{"compound": "LaPd4Zn2", "space_group": "I4/mmm", "method": "PBEsol", "remark": "without LO-TO splitting", "highest-frequency Γ mode without LO–TO splitting [cm-1]": 210}
{"compound": "Ti2Au", "space_group": "I4/mmm", "method": "EAM (force field)", "remark": "doubtful: it relaxed to a cell whose proportions differ from the given one's by over 8%; without LO-TO splitting", "highest-frequency Γ mode without LO–TO splitting [cm-1]": 232}
{"compound": "SrSnO3", "space_group": "Cmcm", "method": "MACE-MPA-0 (machine-learned potential)", "remark": "without LO-TO splitting", "highest-frequency Γ mode without LO–TO splitting [cm-1]": 649}
{"compound": "Ti2Ga3N5", "space_group": "Imm2", "method": "PET-MAD-S 1.6 (machine-learned potential)", "remark": "without LO-TO splitting", "highest-frequency Γ mode without LO–TO splitting [cm-1]": 709}
{"compound": "Ga4Se3S2", "space_group": "C2/m", "method": "PBEsol", "remark": "without LO-TO splitting", "highest-frequency Γ mode without LO–TO splitting [cm-1]": 272}
{"compound": "Hf2Ta2CN3", "space_group": "P4mm", "method": "HSE06", "remark": "without LO-TO splitting", "highest-frequency Γ mode without LO–TO splitting [cm-1]": 686}
{"compound": "MgFeNi2C", "space_group": "P4/mmm", "system": "uniaxial [100] strain of -0.5%", "method": "r2SCAN", "remark": "doubtful; without LO-TO splitting", "highest-frequency Γ mode without LO–TO splitting [cm-1]": 595}
{"compound": "high-cristobalite AlPO4", "method": "HSE06", "remark": "without LO-TO splitting", "highest-frequency Γ mode without LO–TO splitting [cm-1]": 1207}
{"compound": "LiYCl4", "space_group": "C2/m", "system": "+2% strain along [010], no Poisson relaxation", "method": "rVV10", "remark": "without LO-TO splitting", "highest-frequency Γ mode without LO–TO splitting [cm-1]": 297}
{"compound": "SiC", "space_group": "Cm", "system": "at a pressure of 3 GPa", "method": "r2SCAN", "remark": "without LO-TO splitting", "highest-frequency Γ mode without LO–TO splitting [cm-1]": 1052, "observed": "SiC (3C (zinc blende), F-43m) at ambient pressure: highest zone-centre phonon = 797.5 cm⁻¹ (292 K, FTIR reflectance)"}
{"compound": "Ba2PbF6", "space_group": "Immm", "system": "ε_biax = -0.8% in the (010) plane", "method": "PBEsol", "remark": "without LO-TO splitting", "highest-frequency Γ mode without LO–TO splitting [cm-1]": 310}
{"compound": "NdGeBi", "space_group": "Cmcm", "method": "SevenNet-l3i5 (machine-learned potential)", "remark": "without LO-TO splitting", "highest-frequency Γ mode without LO–TO splitting [cm-1]": 138}